* C15 TaCo2 (space group Fd-3m, cubic), uniaxial ε_[001] = +3.6%, ε⊥ = 0: PBE mean distance to the nearest neighbour 2.520 Å, shortest distance from Co to its first shell of neighbours 2.380 Å, longest distance from Co to its first shell of neighbours 2.424 Å
* BaAl4 (space group I4/mmm, tetragonal): PET-OMat-S (machine-learned potential) (remark: without LO-TO splitting) top optical phonon 312 cm⁻¹
* Ag3Cu3Sn2 (space group Pmm2, orthorhombic), +1.5% (100) biaxial strain: PBE volume 17 Å³ per atom
* SnO2 (space group P41212, tetragonal), at 6 gigapascals: PBEsol volume 12 Å³ per atom [observed: SnO2 (P42/mnm) at ambient pressure: volume 11.97 Å³/atom (diffraction)]